Simulation summary

## hexagonal Ba$_4$OBr$_6$ (P6$_3$mc), Y at the Ba position (10-fold site), 1/16 substitution
HSE06 results
computed widest band gap in the vicinity of the Fermi level: 4.458 eV
computed energy separation between the highest filled and lowest empty states: 0.744 eV
net spin magnetic moment per cell: 1 μB

## 2H-YCuO$_2$ (P6$_3$/mmc)
HISS results
computed widest band gap in the vicinity of the Fermi level: 4.536 eV
computed energy separation between the highest filled and lowest empty states: 4.536 eV
measured: YCuO2 (phase not stated): optical gap = 3.5 eV

## rhombohedral ordered AlP$_{0.5}$As$_{0.5}$ (R3m), neutral As-on-P antisite defect (site 4 of 4), supercell of 48 atoms
HSE06 results
computed widest band gap in the vicinity of the Fermi level: 1.973 eV
computed energy separation between the highest filled and lowest empty states: 1.973 eV

## MgCr2O4 (Cmcm), S substituting for O (next to 3 Cr and 2 Mg), 1 in 24
HSE06 results
remark: not the ground state
computed widest band gap in the vicinity of the Fermi level: 3.288 eV
computed energy separation between the highest filled and lowest empty states: 3.288 eV
net spin magnetic moment per cell: 36 μB
maximum site-projected spin moment: 2.606 μB
measured: MgCr2O4 (Fd-3m): band gap = 2.98 eV (nanostructure)

## Mo4S3Se2Te3 (Pm), P substituting for Se (site 2 of 2), 1 in 4
r²SCAN results
computed widest band gap in the vicinity of the Fermi level: 0.254 eV
computed energy separation between the highest filled and lowest empty states: 0.000 eV

## orthorhombic ZnGeN2 (Pna21), Sn substituting for Ge, 1 in 8
LDA+U results
computed widest band gap in the vicinity of the Fermi level: 1.959 eV
computed energy separation between the highest filled and lowest empty states: 1.959 eV
measured: undoped ZnGeN2 (orthorhombic, Pna21): band gap = 3.3 eV (direct)

## ZnAl$_2$O$_4$ spinel, Rh at the Zn position, 1/8 substitution
HSE06 results
computed widest band gap in the vicinity of the Fermi level: 3.950 eV
computed energy separation between the highest filled and lowest empty states: 3.950 eV
net spin magnetic moment per cell: 3 μB
maximum site-projected spin moment: 2.296 μB

## GaSe (P-6m2), Bi substituting for Ga (site 1 of 2), 6.25% Bi
HSE06+D3(BJ) results
computed widest band gap in the vicinity of the Fermi level: 1.263 eV
computed energy separation between the highest filled and lowest empty states: 1.263 eV
measured: undoped GaSe (layered hexagonal, P-6m2): band gap = 2.12 eV (77 K)

## chalcopyrite CuBSe$_2$, Au at the B position, 1/10 substitution
r²SCAN results
computed widest band gap in the vicinity of the Fermi level: 1.706 eV
computed energy separation between the highest filled and lowest empty states: 0.000 eV

## dolomite-type CaB$_2$SnO$_6$
evGW0@r2SCAN results
computed widest band gap in the vicinity of the Fermi level: 7.070 eV
computed energy separation between the highest filled and lowest empty states: 7.070 eV

## CdZn7Te8 (Cm)
optPBE-vdW results
computed widest band gap in the vicinity of the Fermi level: 0.881 eV
computed energy separation between the highest filled and lowest empty states: 0.881 eV

## Al3P2As (Pm)
TM results
computed widest band gap in the vicinity of the Fermi level: 1.295 eV
computed energy separation between the highest filled and lowest empty states: 1.295 eV

## trigonal Zr$_2$SnS$_6$ (P$\bar{3}$m1), Te at the S position (site 3 of 3), 1/24 substitution
HSE06+D3 results
computed widest band gap in the vicinity of the Fermi level: 1.132 eV
computed energy separation between the highest filled and lowest empty states: 1.132 eV

## orthorhombic K$_2$SiP$_2$ (Ibam), Al at the Si position, 1/6 substitution
HSE06 results
remark: doubtful: the k-mesh, or the interpolation on it, may be too coarse
computed widest band gap in the vicinity of the Fermi level: 1.933 eV

## triclinic In$_4$Ga$_2$PAs$_5$ (P1), neutral native As interstitial, supercell of 36 atoms
GAM results
computed widest band gap in the vicinity of the Fermi level: 0.398 eV
computed energy separation between the highest filled and lowest empty states: 0.000 eV

## monoclinic CsKSe$_5$ (Cm), neutral vacancy on the Se sublattice (site 2 of 3), supercell of 28 atoms
B3LYP results
computed widest band gap in the vicinity of the Fermi level: 2.014 eV
computed energy separation between the highest filled and lowest empty states: 2.014 eV

## Pb2HfTiO6 (P-1), N substituting for O (site 6 of 6), 1 in 24
r2SCAN+rVV10 results
remark: doubtful
computed widest band gap in the vicinity of the Fermi level: 1.620 eV

## Ag3AsS4 (I-42m), Bi substituting for S, 1 in 32
HSE06 results
computed widest band gap in the vicinity of the Fermi level: 0.879 eV
computed energy separation between the highest filled and lowest empty states: 0.879 eV
net spin magnetic moment per cell: 1 μB
maximum site-projected spin moment: 0.286 μB

## orthorhombic NaHgPO$_4$ (Cmcm)
B3LYP results
computed widest band gap in the vicinity of the Fermi level: 3.626 eV
computed energy separation between the highest filled and lowest empty states: 3.626 eV

## β-ZnP$_2$ (P2$_1$/c), B at the Zn position (site 1 of 2), 1/8 substitution
LDA results
remark: doubtful
computed widest band gap in the vicinity of the Fermi level: 0.323 eV
measured: undoped ZnP2 (P21/c): band gap = 1.6 eV (a direct gap, at an unstated temperature, from exciton absorption spectra)

## orthorhombic ordered Mg$_{0.2}$Zn$_{0.8}$O (Immm), Ag at the Zn position (site 2 of 2), 1/20 substitution
WC results
remark: doubtful
computed widest band gap in the vicinity of the Fermi level: 0.489 eV
measured: Mg0.2Zn0.8O (wurtzite, P63mc): band gap = 3.58 eV (film, 300 K, UV-Vis transmittance and reflectance)

## triclinic InGa$_5$As$_3$Sb$_3$ (P1), Hg at the Ga position (site 4 of 5), 1/20 substitution
HSE06 results
computed widest band gap in the vicinity of the Fermi level: 0.420 eV
computed energy separation between the highest filled and lowest empty states: 0.000 eV

## CsPbF3 (R3c), neutral F vacancy, 30-atom cell
DD-RSH-CAM results
computed widest band gap in the vicinity of the Fermi level: 2.648 eV
computed energy separation between the highest filled and lowest empty states: 2.453 eV
net spin magnetic moment per cell: 1 μB
maximum site-projected spin moment: 0.270 μB

## cubic Ca$_6$Sn$_2$NF (Fm$\bar{3}$m), neutral vacancy on the Ca sublattice, supercell of 30 atoms
r2SCAN+D3(BJ)-ATM results
computed widest band gap in the vicinity of the Fermi level: 0.326 eV
computed energy separation between the highest filled and lowest empty states: 0.000 eV